First-principles data

[GGA-PBE] Ga3AlO6 (R3), +1.5% biaxial strain in the (0001) plane: direction-averaged hole mass m_h (harmonic mean) = 1.727 m_e, elastic strain energy = 5.818 meV/atom, direction-averaged in-plane stress σ_ip (positive for tension) = 6.552 GPa
[MACE-MPA-0+D3(BJ) (machine-learned potential)] ZnHgS2 (Cm), +1.5% uniaxial strain along [010]: elastic strain energy = 0.832 meV/atom, uniaxial stress (+ tensile, − compressive) = 0.786 GPa
[r²SCAN] antifluorite SnMg2 (Fm-3m): melting temperature T_m = 1138 K [measured: melting point 795 °C]
[GGA-PBEsol] NaLi4F5 (I4/mmm), +2.25% shear strain between [001] and [100]: electron effective mass m* = 0.83 m_e
[PET-OMat-S (machine-learned potential)] Al2InAs3 (P3m1): mean atomic volume = 25.4 Å³/atom
[PET-OMat-S (machine-learned potential)] NiCo2Fe (P4/mmm), +0.5% biaxial strain in the (100) plane: elastic strain energy = 0.360 meV/atom, direction-averaged in-plane stress σ_ip (positive for tension) = 0.953 GPa
[optB88-vdW] Ni2Pt4Ge3 (Amm2) (remark: doubtful): near-Fermi-level density of states (DOS, window half-width ≈ 0.2 eV) = 0.265 states/eV per atom
[HSE06@PBE] SnSi3 (P-4m2): calculated direct gap E_g,dir = 0.985 eV
[MACE-MPA-0 (machine-learned potential)] GaIn3N4 (P63mc), -1% biaxial strain in the (10-10) plane: mean atomic volume = 14.7 Å³/atom
[PBE+D3(BJ)] ScInSiS (P3m1): formation energy per atom = -0.63 eV atom⁻¹
[GGA-PBEsol] CdHgSSe (P3m1): density ρ = 6.551 g/cc, average nearest-neighbor distance ⟨d_NN⟩ = 2.571 Å, lattice parameter a = 4.234 Å, unit-cell edge length c = 6.924 Å, average distance from the Hg site to its 4 nearest neighbors = 2.613 Å
[SevenNet-0 (machine-learned potential)] Co2Zr (Fd-3m): bulk modulus B = 167 GPa [measured: bulk modulus 153 GPa]
[GGA-PBEsol] Na2SeO (P63mc) (remark: without LO-TO splitting): highest optical phonon frequency at Γ = 497 cm⁻¹
[r²SCAN] Mo3W4Ta (Cmmm): near-Fermi-level density of states (DOS, window half-width ≈ 0.2 eV) = 0.414 states/eV per atom
[HSE] ZnHgCdSe3 (P3m1): calculated band gap E_g = 0.97 eV
[GGA-PBEsol] MnP-type NiSi (Pnma): density ρ = 6.098 g/cc, average nearest-neighbor distance ⟨d_NN⟩ = 2.266 Å, lattice parameter a = 5.142 Å, b = 3.319 Å, unit-cell edge length c = 5.539 Å, average distance from the Ni site to its 10 nearest neighbors = 2.463 Å [measured: density 5.97 g/cm³ (orthorhombic, calculated from X-ray lattice constants), a = 5.18, b = 3.34, c = 5.62 Å (diffraction, on the paper's own axes)]
[rev-vdW-DF2] Pb2SeCTe5 (P3m1): density ρ = 7.352 g/cc, average nearest-neighbor distance ⟨d_NN⟩ = 2.896 Å, lattice parameter a = 4.156 Å, unit-cell edge length c = 17.26 Å
[HSE06@PBE] CdZn4MgO6 (P3m1), -0.8% biaxial strain in the (0001) plane: calculated band gap E_g = 1.87 eV
[GGA-PBEsol] TiSi2O6 (C222), at 6 GPa: mean atomic volume = 14.9 Å³/atom
[PET-MAD-S 1.6 (machine-learned potential)] Mo2W2TaHf (Imm2): lowest zone-centre optic mode frequency (negative when imaginary) = 123.4 cm⁻¹
[GGA-PBEsol] Pd2Co3 (R-3m), +1.6% biaxial strain in the (001) plane, other dimensions held (remark: doubtful): elastic strain energy = 9.659 meV/atom
[GGA-PBEsol] VN (P63/mmc): C33 = 858.1 GPa, C44 = 319.6 GPa, Poisson's ratio (Voigt–Reuss–Hill average) = 0.221, longitudinal wave velocity of the polycrystalline aggregate = 10.26 km/s, transverse wave speed c_T in a polycrystalline solid = 6.138 km/s, Debye temperature Θ_D from the average sound velocity = 993.5 K [measured: VN (Fm-3m): Poisson's ratio 0.256 (film, VRH average of measured elastic constants), Debye temperature 420 K (calorimetric)]
[SevenNet-l3i5 (machine-learned potential)] Al2CuSe4 (Fd-3m) (remark: without LO-TO splitting): highest optical phonon frequency at Γ = 289 cm⁻¹
[PET-OMAD-S (machine-learned potential)] VGaCGe (R3m): mean atomic volume = 15.1 Å³/atom
[GGA-PBEsol] TlSe-type TlInS2 (I4/mcm), +4.5% shear strain between [001] and [100]: elastic strain energy = 1.685 meV/atom, shear stress = 0.484 GPa
[CHGNet 0.3.0 (machine-learned potential)] Ga2CaP2 (P63/mmc): lowest zone-centre optic mode frequency (negative when imaginary) = 36.95 cm⁻¹
[GGA-PBE] GeSiO4 (F-43m): density ρ = 2.374 g/cc, average nearest-neighbor distance ⟨d_NN⟩ = 1.635 Å
[PBE+D3(BJ)] InLiO2 (R-3m): mean atomic volume = 11.1 Å³/atom
[LDA] NiSbS2Te2 (P-6m2): near-Fermi-level density of states (DOS, window half-width ≈ 0.2 eV) = 0.521 states/eV per atom
[r²SCAN] AlIn2As2Sb (P3m1), at 1 GPa: lowest zone-centre optic mode frequency (negative when imaginary) = 35.88 cm⁻¹
[B3LYP] cubic TiSrO3 (Pm-3m): calculated band gap E_g = 3.54 eV [measured: band gap 3.2 eV (298 K)]
[GGA-PBE] marcasite FeS2 (Pnnm), +1.6% uniaxial strain along [001] (remark: without LO-TO splitting): highest optical phonon frequency at Γ = 460 cm⁻¹ [measured: unstrained FeS2 (Pnnm): highest zone-centre phonon 455 cm⁻¹ (Raman scattering)]